Computed values

romarchite (tin(II) oxide), -3.6% biaxial (001) strain at constant perpendicular cell length / LAK / DOS within ~0.2 eV of E_F 0.069 states/eV per atom
ditantalum pentoxide [No. 65], (010)-plane biaxial strain: -1.2% / PBEsol / mean atomic volume 14 Å³ per atom; vs experimental value: unstrained Ta2O5 (Pmmm): volume = 12.73 Å³/atom (diffraction)
ordered Hf0.5Zr0.5N [No. 123], +1% [100] uniaxial strain / r2SCAN / unit cell dimension c 4.548 Å / ρ 10.45 g/cm3 / mean nearest-neighbour (NN) spacing 2.274 Å / shortest Hf–X distance (X in the first shell) 2.274 Å / maximum first-shell Hf–neighbour separation r_max 2.280 Å / average Poisson strain -0.281 %
MgZnSn4O10 [No. 38], +2% biaxial (001) strain at constant perpendicular cell length / r2SCAN (remark: doubtful) / direction-averaged hole mass m_h (harmonic mean) 1.658 mₑ